First-principles data

Crystal & Space group & Case & Functional & Remark & Result & experiment \\
\hline
In₂GaSe₄ & P3m1 & - & r²SCAN+D3(BJ) & - & V/N 27.2 Å^3/atom & - \\
HfGe₂NbO₈ & C222 & -1.2% uniaxial strain along [010] & DFT (PBE) & - & largest O–ligand distance in the first coordination shell 2.124 Å; mean strain normal to the load axis 0.325 % & - \\
Mo₂BC & I4̄m2 & +2% biaxial strain in the (001) plane & DFT (PBEsol) & - & computed band gap E_g 0.00 eV & unstrained Mo2BC (Cmcm): band gap = 0 eV (a metal, no gap) \\
tetragonal SrTiO3 & I4/mcm & -3% biaxial strain in the (001) plane & DFT (PBE) & doubtful & directionally averaged hole effective mass (harmonic mean) 3.883 m_e & - \\
In₂AlAs₃ & P3m1 & - & hybrid DFT (HSE06) & - & computed band gap E_g 0.77 eV & - \\
HfTi4Se10 & P-3m1 & at 3 GPa & WC & - & computed band gap E_g 0.00 eV & - \\
Ag₅InSnSb & Pmm2 & -3% biaxial strain in the (001) plane & PET-OMAD-S (machine-learned potential) & - & V/N 19.4 Å^3/atom & - \\
Zr₃Mo₂N₅ & R3̄m & -1% biaxial strain in the (0001) plane & DFT (PBEsol) & - & V/N 10.9 Å^3/atom & - \\
Bi₂FeAlO₆ & Fm3̄m & - & TPSS & - & near-Fermi-level density of states (DOS, window half-width ≈ 0.2 eV) 0.683 states/eV per atom; electron spin polarization in an energy window around E_F -17.85 %; maximum atom-resolved spin moment 3.058 μ_B & - \\
Al₂PAs & R3m & - & DFT (LDA) & - & ΔE_f -0.53 eV atom⁻¹ & - \\
AlTiO₃ & P3m1 & - & PBE+D3(BJ) & - & maximum atom-resolved spin moment 0.814 μ_B & - \\
Hg₂Sb₂Te₅ & P3̄m1 & -2% biaxial strain in the (0001) plane & PBE+D3(BJ) & - & lattice parameter along the a axis 4.233 Å; cell length c 16.95 Å; mass density 8.099 g/cc; mean nearest-neighbour distance 3.008 Å; minimum first-shell coordination distance d_min of Hg 2.995 Å; largest Hg–ligand distance in the first coordination shell 3.038 Å & - \\
Ba₂SrZrTi₂O₉ & Cmmm & - & vdW-DF & - & m_e* 0.69 m_e & - \\
Nb₂InC MAX phase & - & -0.75% biaxial strain in the (11-20) plane & DFT (PBEsol) & - & computed band gap E_g 0.00 eV & unstrained Nb2InC (P63/mmc): band gap = 0 eV (a metal, no gap) \\
Ti₃CN₂ & C2/m & Immm order & DFT (PBEsol) & - & V/N 9.5 Å^3/atom & - \\
MoSi2-type AlAu₂ & - & - & LAK & - & V/N 17.2 Å^3/atom & - \\
alpha-PbO & P4/nmm & -1% biaxial strain in the (001) plane & PET-OMat-S+D3(BJ) (machine-learned potential) & - & V/N 19.9 Å^3/atom & unstrained PbO (P4/nmm): volume = 19.68 Å³/atom (77 K, diffraction) \\
Al₃V₃N₈ & R3 & - & DFT (PBEsol) & - & ΔE_f -0.91 eV atom⁻¹ & - \\
MnP-type PtGe & Pnma & - & DFT (PBEsol) & - & V/N 16.2 Å^3/atom & volume = 16.14 Å³/atom (diffraction) \\
Pd3Fe & Pm-3m & on the lattice of Ni3Fe & DFT (PBE) & - & mean nearest-neighbour distance 2.504 Å; average Pd-site bond length (12 nearest neighbors) 2.504 Å & - \\
Co4HfZrSi4 & C2/m & +1% biaxial strain in the (010) plane & DFT (r2SCAN) & - & near-Fermi-level density of states (DOS, window half-width ≈ 0.2 eV) 0.431 states/eV per atom; E_strain 3.105 meV/atom; average of the two in-plane principal stresses (tension taken as positive) 3.702 GPa & - \\
NbN & P63mc & - & DFT (LDA) & - & K_0 255 GPa & NbN (hexagonal epsilon-NbN, P63/mmc): bulk modulus = 373.3 GPa (ceramic, 300 K, ultrasonic interferometry) \\
Pd₈In₂Se & P4/mmm & +6.75% shear strain between [100] and [001] & DFT (LDA) & - & mean nearest-neighbour distance 2.580 Å; minimum first-shell coordination distance d_min of In 2.697 Å; largest In–ligand distance in the first coordination shell 2.884 Å & - \\
stannite Ag₂ZnSnTe₄ & - & -1.5% uniaxial strain along [001] & MACE-MPA-0 (machine-learned potential) & - & V/N 33.1 Å^3/atom & - \\
ScYAl₂N₄ & P2/m & -1.5% biaxial strain in the (010) plane & DFT (PBEsol) & - & V/N 10.3 Å^3/atom & - \\
rock-salt LiCl & Fm3̄m & at 1.5 GPa & CHGNet 0.3.0 (machine-learned potential) & - & V/N 16.5 Å^3/atom & LiCl (Fm-3m) at ambient pressure: volume = 17.00 Å³/atom (diffraction) \\
Sr₂HfSnO₆ & Fm3̄m & at 4.5 GPa & DFT (PBE) & - & V/N 13.7 Å^3/atom & - \\
Ba2Hf2O5S & I4/mmm & -2.25% uniaxial strain along [110] & DFT (PBE) & - & V/N 16.2 Å^3/atom & - \\
W₃AlC₂ & P6₃/mmc & +2.25% biaxial strain in the (0001) plane & DFT (LDA) & - & near-Fermi-level density of states (DOS, window half-width ≈ 0.4 eV) 0.603 states/eV per atom; average of the two in-plane principal stresses (tension taken as positive) 9.645 GPa & - \\
Li₂TaNbO₆ & P4/m & - & DFT (PBEsol) & doubtful: it includes the strain energy of another functional's geometry & ΔE_f -2.59 eV atom⁻¹ & - \\
Pt2Al3 & P-3m1 & -2.4% biaxial strain in the (0001) plane & MEAM (force field) & - & lowest zone-centre optic mode frequency (negative when imaginary) 130.5 cm-1 & - \\
BeMg3O4 & P3m1 & - & DFT (LDA) & doubtful: it includes the strain energy of another functional's geometry & ΔE_f -2.96 eV atom⁻¹ & - \\